compound, space group, system, functional, remark, result, measured
Mo4Ta3, -, "film, in (001) orientation,, approx. thickness: 11 Å, orientation: {100} (parent cubic basis), substitution: W for outermost Mo", HSE06, -, density of states within about 0.2 eV of the Fermi energy 0.953 states/eV per atom, -
Mo5Se9Te, Cm, -, r2SCAN+D3(BJ), -, average volume per atom 21.0 Å3/atom, -
Ga2AgRh2, #127, "neutral Vac_Ga, 30-atom supercell, referenced to the pure elements", r2SCAN+SOC, doubtful: it includes the strain energy of another functional's geometry, E_form 2.61 eV, -
Ga3AlP3Sb, R3m, "neutral P-on-Ga antisite (next to 4 P), 32-atom cell, from the pure elements", r²SCAN, doubtful, E_form 2.73 eV, -
InRbP, #12, "neutral Vac_In, periodic cell with 36 atoms", PBEsol, doubtful, net magnetic moment of the simulation cell (spin only) 0.499 μ_B; largest local spin magnetic moment μ_spin 0.126 μ_B, -
Co4Pt3, I4/mmm, -, MACE-MPA-0 (machine-learned potential), -, VRH shear modulus G 105.6 GPa; Young's modulus (Voigt–Reuss–Hill average) 276.4 GPa; stiffness matrix element C11 427.8 GPa; stiffness matrix element C12 109.5 GPa; stiffness matrix element C13 189.6 GPa; stiffness matrix element C33 330.3 GPa, -
Fe2YGe2, #139, "(100) slab, 5.9-Å-thick slab", PBEsol+DMFT, -, calculated electronic band gap 0.00 eV, "bulk Fe2YGe2 (I4/mmm): band gap 0 eV (a metal, no gap)"
BiSnPt2, -, "film, in (001) orientation,, ~15 Å slab cut parallel to the {10-10} planes of the hexagonal parent structure", N12, -, calculated electronic band gap 0.00 eV, -